Simulation summary

1. Ga$_2$Al$_3$P$_3$Sb$_2$ (Imm2, No. 44): TASK calculated smallest valence-to-conduction band gap at the same k-point 1.677 eV
2. ordered LiBr$_{0.5}$I$_{0.5}$ (I-42d, No. 122): HSEsol calculated smallest valence-to-conduction band gap at the same k-point 5.301 eV
3. Cs$_2$SnCl$_2$At$_2$(100) slab (I4/mmm, No. 139), 5.6 Å film: DFT (PBEsol) calculated smallest valence-to-conduction band gap at the same k-point 2.453 eV
4. InGaPSb(010) slab (Cm, No. 8), 8.5 Å film: MS-B86bl calculated smallest valence-to-conduction band gap at the same k-point 1.383 eV
5. chalcopyrite CuBSe$_2$: HSE06 hybrid DFT calculated smallest valence-to-conduction band gap at the same k-point 2.381 eV
6. calcium metavanadate(001) slab (C2/c, No. 15), 11.1 Å film: HSE12 calculated smallest valence-to-conduction band gap at the same k-point 4.771 eV
7. ordered Cd$_{0.2}$Zn$_{0.8}$S(100) slab (Imm2, No. 44), 5.8 Å film: HSEsol calculated smallest valence-to-conduction band gap at the same k-point 3.258 eV [experiment: Cd0.2Zn0.8S (alloy, F-43m): band gap = 3.25 eV (film, 190 nm, optical absorption)]
8. Ca$_2$MgS$_3$(001) slab (Immm, No. 71), 11.6 Å film: r2SCAN meta-GGA calculated smallest valence-to-conduction band gap at the same k-point 3.001 eV
9. ordered HgSe$_{0.5}$Te$_{0.5}$(100) slab (P-4m2, No. 115), 20.2 Å film: HSE06 hybrid DFT calculated smallest valence-to-conduction band gap at the same k-point 0.463 eV
10. strontium tungsten oxide(110) slab (Cmc2$_1$, No. 36), 3.7 Å film: BEEF-vdW calculated smallest valence-to-conduction band gap at the same k-point 4.625 eV
11. ordered In$_{0.4}$Al$_{0.6}$Sb (I-4m2, No. 119): HISS calculated smallest valence-to-conduction band gap at the same k-point 1.730 eV, harmonic mean of the directional hole effective masses 0.175 m_e
12. Mg2SeI2 (R-3m), sheet, 1 layer: HSE12 calculated smallest valence-to-conduction band gap at the same k-point 4.337 eV
13. CoPTe (P2$_1$/c, No. 14): HSE06 hybrid DFT (remark: doubtful) calculated smallest valence-to-conduction band gap at the same k-point 1.093 eV
14. Bi$_2$Sb$_2$Se$_3$Te$_3$ (P2/m, No. 10), ultrathin sheet, 2 layers: SG4 calculated smallest valence-to-conduction band gap at the same k-point 0.325 eV
15. Y$_2$ScAlO$_6$ (R-3, No. 148): r2SCAN meta-GGA calculated smallest valence-to-conduction band gap at the same k-point 4.991 eV
16. CuAlSSe(010) slab (Cc, No. 9), 11.5 Å film: HSE06 hybrid DFT calculated smallest valence-to-conduction band gap at the same k-point 2.943 eV